First-principles data

Compound, Symmetry, System, expt., Functional, Remark, Result
bismuthinite (Bi₂S₃), -, -, "electron mass 0.76 m_e (polycrystal, 3.4e+19 carriers per cm³, 295 K)", LDA, -, effective mass of electrons 0.40 m₀
C12H18Cd2Cl4N6Se2, P-1, -, -, vdW-DF3-opt2, doubtful, effective mass of electrons 2.88 m₀
AgLi₂LaBi₂, P3̄m1, -, -, PET-OMAD-S (machine-learned potential), -, formation enthalpy -0.59 eV atom⁻¹
Ba₂WCuO₆, I4/mmm, -, -, PBEsol, -, DOS within ~0.2 eV of E_F 0.139 states/eV per atom; spin polarization P close to the Fermi level -16.84 %; maximum local spin moment 0.549 μ_B
double perovskite Pb₂FeMoO₆, -, -, -, WC, -, net magnetization 0.40 Bohr magnetons per atom
Ge₅Si₄C₃, Pm, +5.4% shear strain between [001] and [010], -, SevenNet-0 (machine-learned potential), -, total energy per atom referenced to zero strain 4.339 meV/atom; τ 1.504 GPa
Ga3B3As4Sb2, P3m1, -, -, MACE-MPA-0 (machine-learned potential), -, formation enthalpy 0.15 eV atom⁻¹
PuOs2Sn2, I4/mmm, -, -, PBEsol, -, calculated density 13.72 g/cc; average nearest-neighbor distance 2.739 Å; unit-cell parameter a 4.338 Å; cell parameter along the c axis 11.09 Å; mean distance between the tin site and the 5 closest atoms 2.614 Å